According to PBEsol, a (11-20)-oriented hexagonal LaNiGe surface (P63/mmc, #194) (thickness t = 4.1 Å) has an electron work function of 3.80 eV.
According to r²SCAN, a (110)-oriented monoclinic CaIrB surface (C2/m, #12) (thickness t = 10.9 Å) has an electron work function of 3.66 eV.
According to HSE06, the (11-20) surface of YScAsTe (R3m) (6.0 Å film) has an electron work function of 3.38 eV.
According to LDA, the (11-20) surface of UCuGa (P63/mmc) (9.1 Å film) has an electron work function of 4.14 eV.
At the TM level, a (11-20)-oriented rhombohedral Y2PdSe surface (R-3m, #166) (thickness t = 3.9 Å) shows an electron work function of 3.50 eV.
In experiments on Sn (I41/amd), the work function is 4.4 eV (W0 in W = W0 + alpha T, extrapolated to 0 K, thermionic emission). According to optB86b-vdW, a (001)-oriented bct Sn surface (I4/mmm, #139) (thickness t = 11.8 Å) has an electron work function of 4.28 eV.
According to HSE06, a (100)-oriented tetragonal CaIrCoSi2 surface (I-4m2, #119) (thickness t = 7.9 Å) has an electron work function of 4.16 eV.
At the HSE06 level, the (110) surface of Ti5RuFe4 (P4/mmm) (8.3 Å film) shows an electron work function of 4.64 eV.
According to HSE06, a (110) slab of MgPd2Cu (thickness of about 11 Å, with substitution of the outermost Cu by Al) has an electron work function of 4.27 eV.
At the LDA level, a (11-20)-oriented rhombohedral NiCu2Al surface (R3m, #160) (thickness t = 6.5 Å) shows an electron work function of 4.52 eV.
At the HISS level, a (100)-oriented orthorhombic Ca2Cu3O5 surface (Cmmm, #65) (thickness t = 7.7 Å) shows an electron work function of 5.12 eV.
At the PBEsol level, a (110)-oriented tetragonal Ni4CuAl3 surface (P4/mmm, #123) (thickness t = 8.1 Å) shows an electron work function of 4.78 eV.
According to r²SCAN, a (010)-oriented orthorhombic NbFeP surface (Pnma, #62) (thickness t = 5.3 Å) (remark: doubtful) has an electron work function of 4.44 eV.
According to GAM, a (100)-oriented tetragonal MnCo5Ga2 surface (I4/mmm, #139) (thickness t = 10.0 Å) has an electron work function of 4.51 eV.
According to HISS, a (010)-oriented orthorhombic W5Ag surface (Cmmm, #65) (thickness t = 13.9 Å) has an electron work function of 4.28 eV.
According to HSE06, a (001)-oriented cubic PdHg surface (P213, #198) (thickness t = 5.2 Å) has an electron work function of 4.30 eV.
At the PBEsol+D3(BJ) level, a (10-10) slab of SrMgAg2Ga2 (film thickness ~12 Å) shows an electron work function of 4.21 eV.
According to HSE06, the (110) surface of MoRh4 (I4/m) (12.8 Å film) has an electron work function of 4.49 eV.
At the PBEsol level, the (001) surface of La3IrPt (C2/m) (9.4 Å film) shows an electron work function of 2.65 eV.
According to HSE06, the (110) surface of Ti7Mn2 (C2/m) (11.5 Å film) has an electron work function of 3.52 eV.
Experimentally, IrSi (Pnma) has a work function of 5.08 eV (photoemission in UHV). According to PBEsol, a (010)-oriented monoclinic IrSi surface (P21/c, #14) (thickness t = 15.9 Å) has an electron work function of 4.79 eV.
At the PBEsol level, the (100) surface of Nb2CoSi2 (C2/m) (8.4 Å film) shows an electron work function of 4.11 eV.
At the HSE06 level, a (0001)-oriented rhombohedral Au2Cu3 surface (R-3m, #166) (thickness t = 7.1 Å) (remark: doubtful) shows an electron work function of 4.59 eV.
At the HSE06 level, a (100)-oriented tetragonal YNbSi surface (I4/mmm, #139) (thickness t = 5.9 Å) shows an electron work function of 3.65 eV.
At the PBEsol level, the (100) surface of WIr3 (Pmmn) (8.7 Å film) shows an electron work function of 5.41 eV.
At the HSE12s level, a (100)-oriented tetragonal SrMnNiGe2 surface (I-4m2, #119) (thickness t = 4.1 Å) (remark: doubtful) shows an electron work function of 3.07 eV.
According to WC, a (100) slab of Au8Ag3 (film thickness ~13 Å, {510}-oriented with respect to the parent cubic axes, Pt in place of the outermost Au) has an electron work function of 4.95 eV.
At the optB88-vdW level, a (10-10) slab of Ti3Nb3GeSi2 (approximately 12 Å thick, indexed in the ordered unit cell, with Pb on the outermost Si sites) shows an electron work function of 4.38 eV.
According to HSE12s, a (100)-oriented tetragonal Ta2NbW5 surface (I4/mmm, #139) (thickness t = 4.5 Å) has an electron work function of 4.72 eV.
At the r²SCAN+SOC level, the (110) surface of SrZrPd2 (P4/mmm) (7.2 Å film) shows an electron work function of 2.96 eV.
At the r²SCAN+SOC level, the (010) surface of Y5HfP6 (C2/m) (17.6 Å film) shows an electron work function of 3.16 eV.
At the PBEsol level, a (10-10)-oriented trigonal Sc2ZrN3 surface (P-3m1, #164) (thickness t = 5.5 Å) shows an electron work function of 3.61 eV.